First-principles data

formula; space group; case; experiment; method; remark; result
RbInS2; C2/c; -; -; HSE; -; calculated band gap 3.28 eV
(20-21) copper ditelluride surface; P-3m1; -; -; r2SCAN+rVV10; perhaps lowered by a distortion; surface energy 0.38 J/m2
trigonal platinum dibismuthide; P31m; -; band gap 0 eV (trigonal layered, metallic, no gap); rev-vdW-DF2; -; calculated band gap 0.00 eV
KHTe; Pbca; -; -; HSE06+D3; -; magnetic moment 0.00 μB/atom
HfTi3N4; Pm-3m; -; -; anisotropic Eliashberg theory in PBEsol; -; superconducting temperature by anisotropic Eliashberg theory 11.2 K
RbSrAsO3; P213; -; -; GGA-PBEsol; -; volume 20.6 Å³/atom
AgHg3; P-6m2; -; -; DFT-LDA; -; "density 14.86 g/cm³; energy above competing phases 32 meV/atom; states at Fermi level 0.21 per eV per atom"
lithium niobite; P63/mmc; temperature: 300, grain: 20; -; Boltzmann equation in PET-MAD, on a structure that the potential relaxed and DFT didn't; -; "share of the lattice thermal conductivity that is tunnelling between modes at 300 K by the Boltzmann equation in a learned potential 1.30 %; share of the heat-carrying phonons' scattering that is by four-phonon collisions at 300 K by the Boltzmann equation in a learned potential 12.5 %; free path beyond which half of the heat is carried at 300 K by the Boltzmann equation in a learned potential 16.6 nm; lattice thermal conductivity along a at 300 K by the Boltzmann equation in a learned potential 18.01 W/(m K); lattice thermal conductivity along b at 300 K by the Boltzmann equation in a learned potential 18.01 W/(m K); lattice thermal conductivity along c at 300 K by the Boltzmann equation in a learned potential 4.94 W/(m K)"
TaVMoSi6; P2; -; -; Meep, on r2SCAN; -; "wire-grid extinction ratio at 365 nm 55.5 dB; wire-grid transmittance at 365 nm 58 %"
BeGaBO4; I-4; -; -; r²SCAN; -; "share of the positive part of the expansion at 300 K that modes with a negative Grüneisen parameter cancel, by r2SCAN 3 %; mean linear thermal expansion at 300 K in the full quasi-harmonic approximation by r2SCAN 3.8 10⁻⁶/K"
PtSe4; P21/c; -; -; r2SCAN+rVV10; -; "spin polarisation of the current, negative for the minority spin 0.00 %; root-mean-square Fermi velocity 3.35 10⁵ m/s; lowest plasma frequency of any direction 1.39 eV; resistivity times mean free path 66.3 10⁻¹⁶ Ω m²; resistivity times mean free path, along the best axis 59.5 10⁻¹⁶ Ω m²; resistivity times mean free path, along the worst axis 82.3 10⁻¹⁶ Ω m²"
NaHg3; P63/mmc; spin-orbit: if heavy; -; Eliashberg theory (on r2SCAN's linear response, with PBEsol's spin-orbit correction); -; "superconducting temperature by isotropic Eliashberg theory 2.0 K; superconducting temperature by anisotropic Eliashberg theory in r2SCAN, with any correction for spin-orbit coupling 2.0 K; electron-phonon coupling λ 0.88; logarithmic mean energy of the phonons that couple in r2SCAN, with any correction for spin-orbit coupling 3.8 meV; Sommerfeld coefficient γ in r2SCAN, with any correction for spin-orbit coupling 5.21 mJ/(mol K²); London penetration depth without defects in r2SCAN, with any correction for spin-orbit coupling 51 nm"
PrPd4Te2; P42/mnm; -; -; r²SCAN; -; volume 20.1 Å³/atom
CrSiP2ON5; Cm; temperature: 300, grain: 20; -; r²SCAN; -; "share of the heat-carrying phonons' scattering that is by four-phonon collisions at 300 K by the Boltzmann equation in r2SCAN 2.6 %; free path beyond which half of the heat is carried at 300 K by the Boltzmann equation in r2SCAN 174.3 nm"
Li2Ca4SbAsO2; P4/mmm; carriers: both; -; HSE06 with spin-orbit coupling where it matters, over all directions; -; electron effective mass 0.24 m_e
Cs2AlRe(CN)6; Fm-3m; -; -; r2SCAN+rVV10; -; formation energy -0.46 eV/atom
V3Co2PN; Fd-3m; -; -; GGA-PBEsol; -; volume 10.2 Å³/atom
LiLuMg18Se16S4; P3m1; -; -; r²SCAN; -; volume 20.2 Å³/atom
BaZn2As2; P-3m1; -; -; HSE; -; calculated least direct gap 1.04 eV
Ti2V5C4N3; R-3m; -; -; r²SCAN; -; "shear modulus 213 GPa; Young's modulus 520 GPa"
Ag3CuSi2Te6; P1; temperature: 300, bands: hse06, doping: 19; -; Boltzmann transport with scattering in proportion to the density of states (r2SCAN's bands fitted to HSE06's, with spin-orbit coupling); -; "Seebeck coefficient with 10¹⁹ electrons per cm³ at 300 K, with scattering in proportion to the density of states -31 μV/K; Seebeck coefficient with 10¹⁹ holes per cm³ at 300 K, with scattering in proportion to the density of states 118 μV/K"
LiAsSe2; Cc; carriers: holes, per-atom: 0.1; -; r²SCAN; the doped crystal may be unstable; "superconducting temperature with 0.1 holes per atom in r2SCAN 5.0 K; superconducting temperature by anisotropic theory with 0.1 holes per atom in r2SCAN 5.7 K; electron-phonon coupling λ with 0.1 holes per atom in r2SCAN 0.96; logarithmic mean energy of the phonons that couple with 0.1 holes per atom in r2SCAN 6.9 meV"
LaMoO3; R-3; -; -; r2SCAN+U; -; formation energy -2.77 eV/atom
Be4VS5; P3m1; -; -; r2SCAN+rVV10; -; calculated band gap 1.50 eV